Calculated properties

We ran r2SCAN on Au₄BiSb₃ [Pm3̄m] and found that its volume per atom is 23.8 A^3/atom.
We ran r2SCAN+rVV10 on CHCl₃ (trichloromethane) [Pnma] and found that its volume per atom is 19.4 A^3/atom. Experimentally, it has a volume of 20.42 Å³/atom (120 K, diffraction).
When Tl₂CuF₈ [C2/m] is calculated with r2SCAN, the volume per atom is 13.1 A^3/atom.
When LaNiAs [P6̄m2] is calculated with r2SCAN, the volume per atom is 20.6 A^3/atom.
We ran r2SCAN on Ca2Rh3Pt [R-3m] and found that its volume per atom is 17.8 A^3/atom.
We ran r2SCAN on Cu₂ZrSeS₂ [C2/m] and found that its volume per atom is 19.3 A^3/atom.
We ran r2SCAN on Sc₂NiSi₃ [Fmmm] and found that its volume per atom is 16.2 A^3/atom.
We ran r2SCAN on EuGe2-type calcium disilicide and found that its volume per atom is 21.4 A^3/atom. Experimentally, CaSi2 (P-3m1) has a volume of 22.25 Å³/atom (diffraction).
When CaIn3Bi4 [C2/m] is calculated with r2SCAN+rVV10, the volume per atom is 29.2 A^3/atom.
We ran r2SCAN on Li3BaReN3 [R-3] and found that its volume per atom is 12.8 A^3/atom.
When La2Pt3 [Immm] is calculated with r2SCAN, the volume per atom is 23.0 A^3/atom.
When K₂Pt(NO₂)₄Br₂ (potassium dibromotetranitroplatinate(IV)) [P2₁/c] is calculated with r2SCAN, the volume per atom is 16.9 A^3/atom.
When In2Ga3 [R-3m] is calculated with r2SCAN, the volume per atom is 21.5 A^3/atom.
We ran r2SCAN+U on RbCe(SO₄)₂·H₂O [P2₁/c] and found that its volume per atom is 13.6 A^3/atom. In the lab, RbCe(SO4)2·H2O (P21/c) shows a volume of 13.59 Å³/atom (296 K, diffraction).
We ran r2SCAN on Sc₂Zn₂In [P4/mbm] and found that its volume per atom is 19.3 A^3/atom.
When NiPSe [P21/c] is calculated with r2SCAN, the volume per atom is 15.9 A^3/atom.